compound	space group	system	experiment	theory	remark	result
nickel oxide NiO	F-43m, #216	on the lattice of ZnO	unstrained NiO (Fm-3m): shear modulus 90.8 GPa (at 298 K, from the elastic constants), Young's modulus 231.9 GPa (single crystal, 298 K)	MACE-MPA-0 (machine-learned potential)	-	shear modulus (Hill average) 37.93 GPa; Young's modulus (Hill average) 103.7 GPa; elastic constant C11 163.1 GPa; elastic constant C12 113.6 GPa; elastic constant C44 50.53 GPa
Pt-Pd-Au compound PtPdAu₂	P2/m, #10	-1.5% uniaxial strain along [100]	-	PBEsol	doubtful: the average over energy may be far from the value at the Fermi level itself, and can even change the other way	density of states within about 0.4 eV of the Fermi level 0.641 states/eV per atom
ordered Al₀.₅Ga₀.₅N	Pmma, #51	-	-	rev-vdW-DF2	-	formation energy -0.6 eV/atom
cobalt silicide CoSi₂	I4/mmm, #139	-	CoSi2 (Fm-3m): formation enthalpy -103 kJ/mol	r2SCAN	-	formation energy 0.0 eV/atom